First-principles data

black dioptase (CuSiO3) (R-3) by DFT-r2SCAN (remark: without LO-TO splitting) => highest Γ-point phonon frequency 1055 cm⁻¹
YAlO$_{3}$ (Pmc2$_{1}$) by DFT-r2SCAN (remark: without LO-TO splitting) => highest Γ-point phonon frequency 804 cm⁻¹
AgF$_{3}$ (Pnma) by DFT-r2SCAN (remark: without LO-TO splitting) => highest Γ-point phonon frequency 522 cm⁻¹
weberite Na$_{2}$NiFeF$_{7}$ by r2SCAN+U (remark: has imaginary modes; without LO-TO splitting) => highest Γ-point phonon frequency 582 cm⁻¹
CaIr$_{2}$O$_{6}$ (Pnma) by DFT-r2SCAN (remark: without LO-TO splitting) => highest Γ-point phonon frequency 677 cm⁻¹
K$_{3}$MnO$_{4}$ (I$\bar{4}$2m) by r2SCAN+U (remark: without LO-TO splitting) => highest Γ-point phonon frequency 793 cm⁻¹
SmCuW$_{2}$O$_{8}$ (P$\bar{1}$) by DFT-r2SCAN (remark: without LO-TO splitting) => highest Γ-point phonon frequency 928 cm⁻¹
La$_{2}$GeI$_{2}$ (R$\bar{3}$m) by r2SCAN+rVV10 (remark: without LO-TO splitting) => highest Γ-point phonon frequency 181 cm⁻¹
Sr$_{2}$FeSbO$_{6}$ (P2$_{1}$/c) by r2SCAN+U (remark: without LO-TO splitting) => highest Γ-point phonon frequency 761 cm⁻¹
BiCuOS (P4/nmm) by DFT-r2SCAN (remark: without LO-TO splitting) => highest Γ-point phonon frequency 444 cm⁻¹
CaY$_{2}$SnO$_{6}$ (R3) by DFT-r2SCAN (remark: without LO-TO splitting) => highest Γ-point phonon frequency 602 cm⁻¹
BaVS$_{3}$ (Cc) by DFT-r2SCAN (remark: without LO-TO splitting) => highest Γ-point phonon frequency 474 cm⁻¹ [observed: BaVS3 (P63/mmc): highest zone-centre phonon = 366 cm⁻¹ (single crystal, Raman scattering at room temperature)]
Ag$_{3}$AsO$_{4}$ (P$\bar{4}$3n) by DFT-r2SCAN (remark: has imaginary modes; without LO-TO splitting) => highest Γ-point phonon frequency 772 cm⁻¹
Sc$_{2}$CrVO$_{6}$ (R3) by r2SCAN+U (remark: without LO-TO splitting) => highest Γ-point phonon frequency 663 cm⁻¹
zinc-blende GaAs (F-43m) by DFT-r2SCAN (remark: without LO-TO splitting) => highest Γ-point phonon frequency 265 cm⁻¹ [observed: highest zone-centre phonon = 267.5 cm⁻¹ (zone-centre TO phonon)]
Ba(ClO$_{4}$)$_{2}$ (Fddd) by DFT-r2SCAN (remark: without LO-TO splitting) => highest Γ-point phonon frequency 1207 cm⁻¹
orthorhombic NiBaO2 (Cmcm, orthorhombic) by r2SCAN+U (remark: without LO-TO splitting) => highest Γ-point phonon frequency 600 cm⁻¹
ZnTiSiO$_{5}$ (Cc) by DFT-r2SCAN (remark: without LO-TO splitting) => highest Γ-point phonon frequency 1017 cm⁻¹
La$_{6}$BO$_{6}$N$_{3}$ (Cmcm) by DFT-r2SCAN (remark: has imaginary modes; without LO-TO splitting) => highest Γ-point phonon frequency 1114 cm⁻¹
BaCaLaBiO$_{6}$ (P4$_{2}$/nnm) by DFT-r2SCAN (remark: has imaginary modes; without LO-TO splitting) => highest Γ-point phonon frequency 640 cm⁻¹
Rb$_{2}$AgF$_{5}$ (P4/mmm) by DFT-r2SCAN (remark: without LO-TO splitting) => highest Γ-point phonon frequency 561 cm⁻¹
Mg$_{4}$P$_{6}$N$_{12}$Te (I$\bar{4}$3m) by DFT-r2SCAN (remark: without LO-TO splitting) => highest Γ-point phonon frequency 1177 cm⁻¹
ScAsO$_{3}$ (C2/c) by DFT-r2SCAN (remark: without LO-TO splitting) => highest Γ-point phonon frequency 756 cm⁻¹
Zn$_{2}$MnO$_{3}$ (Cc) by r2SCAN+U (remark: without LO-TO splitting) => highest Γ-point phonon frequency 536 cm⁻¹
Sr$_{7}$Y$_{6}$SF$_{30}$ (R$\bar{3}$) by DFT-r2SCAN (remark: without LO-TO splitting) => highest Γ-point phonon frequency 464 cm⁻¹
SrZn(SeO$_{3}$)$_{2}$ (P2$_{1}$/c) by DFT-r2SCAN (remark: without LO-TO splitting) => highest Γ-point phonon frequency 868 cm⁻¹
Zr6Ni7Al16 (Fm-3m) by DFT-r2SCAN (remark: has imaginary modes; without LO-TO splitting) => highest Γ-point phonon frequency 398 cm⁻¹
LaCoSi (P4/nmm) by r2SCAN+rVV10 (remark: without LO-TO splitting) => highest Γ-point phonon frequency 354 cm⁻¹
Rb2Pb3I8 (C2/m) by r2SCAN+rVV10 (remark: without LO-TO splitting) => highest Γ-point phonon frequency 110 cm⁻¹
CdSeO$_{4}$·H$_{2}$O (P2$_{1}$/c) by DFT-r2SCAN (remark: without LO-TO splitting) => highest Γ-point phonon frequency 3322 cm⁻¹
YCuZnAs2 (P3m1) by DFT-r2SCAN (remark: without LO-TO splitting) => highest Γ-point phonon frequency 218 cm⁻¹
Y$_{4}$SnTe$_{4}$ (C2/m) by r2SCAN+rVV10 (remark: without LO-TO splitting) => highest Γ-point phonon frequency 183 cm⁻¹